First-principles data

Ti2TcO6 [Pbcn]
functional: r2SCAN
volume: 10.5 Å³ per atom

BaLaIn4 [Pmma]
functional: r2SCAN
energy of formation: -0.62 eV per atom

monoclinic WSc2O5 [C2/m]
functional: r2SCAN
energy of formation: -3.18 eV per atom

orthorhombic Ta2HfO7 [Pna21]
functional: r²SCAN+rVV10
volume: 11.2 Å³ per atom

CoRhSi [Cmcm]
functional: r2SCAN
energy of formation: -0.55 eV per atom

orthorhombic SnPa [Immm]
functional: r²SCAN+rVV10
largest atomic moment: 0.82 μB
magnetisation: 0.00 T
size of the spin polarisation at Fermi level: 0.00 %
lead of parallel spins over the best other order: -16 meV per magnetic atom

NbPdS3 [Pmc21]
functional: r²SCAN+rVV10
energy of formation: -0.89 eV per atom

tetragonal ZnCdTe2 [P-4m2], light: sun, lifetime: 1, gap: HSE06, bands: semilocal
functional: a photovoltaic cell's simulation (drift-diffusion, with HSE06's gap and AMSET on r²SCAN's bands)
cell efficiency in sunlight: 19.2 %
open-circuit voltage in sunlight: 0.94 V
short-circuit current per watt in sunlight: 254 mA/W
fill factor in sunlight: 81 %

monoclinic AuTiP [Pm], no spin
functional: r²SCAN+rVV10
density: 9.31 g/cm³
cohesive energy: 4.89 eV/atom
states at Fermi level: 0.386 per eV per atom

rhombohedral ZrAl2MgN4 [R-3m]
functional: r2SCAN
shear modulus: 111 GPa
Young's modulus: 278 GPa

orthorhombic NbMgRbO4 [Pna21]
functional: r2SCAN
volume: 18.6 Å³ per atom

orthorhombic MoAlO4 [Cmmm]
functional: HSE06
calculated least direct gap: 1.86 eV

cubic AlAu [P213]
functional: r2SCAN
energy of formation: -0.31 eV per atom
experiment: AlAu (phase not stated): formation enthalpy = -18.5 kcal/mol (298 K)

orthorhombic Zn2La [Imma]
functional: r2SCAN
bulk modulus: 50 GPa

cubic CoLiTe [F-43m]
functional: r2SCAN
density: 5.32 g/cm³
energy above competing phases: 323 meV/atom
cohesive energy: 3.17 eV/atom
states at Fermi level: 0.11 per eV per atom

monoclinic SnPdNi2O5 [Pm]
functional: r²SCAN+U+rVV10
net moment: 0.01 μB per atom

tetragonal AgPd4Ni3 [P4/mmm], double counting: fixed, bands: pbesol, kelvin: 600
functional: PBEsol+DMFT at 600 K with a fixed double counting
magnetic ions' share of the states at the poorer edge of the gap by DMFT, taken as 0 if there is no gap or a wide band sets it: 0.00 %

triclinic MoInO3 [P-1]
functional: r2SCAN
shear modulus: 66 GPa
Young's modulus: 178 GPa

rhombohedral Pd3Ni2 [R-3m]
functional: r2SCAN
largest atomic moment: 1.11 μB
magnetisation: 0.00 T
size of the spin polarisation at Fermi level: 0.00 %
lead of parallel spins over the best other order: -6.8 meV per magnetic atom

trigonal CuGeC [P-3m1], no spin
functional: r2SCAN
energy of formation: 0.32 eV per atom

orthorhombic Zn3Fe3C [Pbcm]
functional: PBEsol
volume: 10.8 Å³ per atom

orthorhombic ZnLu2O4 [Imm2]
functional: r2SCAN
net moment: 0.00 μB per atom

hexagonal dinickel germanide [P63/mmc]
functional: r2SCAN
volume: 11.5 Å³ per atom

Th3P2N2 [R-3m]
functional: r2SCAN
density: 8.45 g/cm³
energy above competing phases: 84 meV/atom
cohesive energy: 6.65 eV/atom

triclinic TiHfAg2O5 [P1]
functional: r2SCAN
density: 7.14 g/cm³
energy above competing phases: 93 meV/atom
cohesive energy: 5.78 eV/atom

monoclinic NiLaO2 [C2/m], double counting: following, bands: r2scan, kelvin: 600
functional: r²SCAN+DMFT at 600 K with no U on the anions
magnetic ions' share of the states at the poorer edge of the gap by DMFT, taken as 0 if there is no gap or a wide band sets it: 54 %

tetragonal Ga3ZnCo3 [I4mm]
functional: r2SCAN
volume: 12.1 Å³ per atom

Ti3B2 [P4/mbm]
functional: r2SCAN
largest atomic moment: 0.87 μB
magnetisation: 0.00 T
size of the spin polarisation at Fermi level: 0.00 %
lead of parallel spins over the best other order: -9 meV per magnetic atom

tetragonal TiInYO5 [P4/mmm]
functional: r2SCAN
net moment: 0.00 μB per atom

monoclinic Mo2ZnO7 [C2]
functional: r2SCAN
density: 4.82 g/cm³
energy above competing phases: 102 meV/atom
cohesive energy: 5.18 eV/atom

orthorhombic manganous fluoride [Pbcn]
functional: r²SCAN+U
volume: 12.9 Å³ per atom
experiment: MnF2 (P42/mnm): volume = 13.10 Å³/atom (diffraction)

cubic PdMnSb6 [Pn-3]
functional: r²SCAN+rVV10
volume: 26.1 Å³ per atom